| Formula | Space group | Method | Atomic volume [Å³/atom] | measured |
|---|---|---|---|---|
| intermetallic AuCuSn2 | P-3m1, no. 164 | MACE-MPA-0 (machine-learned potential) | 21.5 | - |
| Si7C | P-43m, no. 215 | PBEsol | 17.2 | - |
| rock-salt YN | Fm-3m, no. 225 | r2SCAN+rVV10 | 14.6 | volume 14.50 Å³/atom (diffraction) |
| In3GaAs4 (indium gallium arsenide) | Pm, no. 6 | PBEsol | 26.8 | - |
| scheelite-type LuVO4 | - | PET-OMat-S (machine-learned potential) | 11.6 | LuVO4 (I41/amd): volume 12.80 Å³/atom (298 K, diffraction) |
| HfFeGe (hafnium iron germanide) | P-62m, no. 189 | SevenNet-0 (machine-learned potential) | 15.3 | - |
| YSc4Ga2N7 (yttrium scandium gallium nitride) | Cm, no. 8 | r²SCAN | 11.7 | - |
| W4Mo | Fmmm | EAM (force field) | 15.8 | - |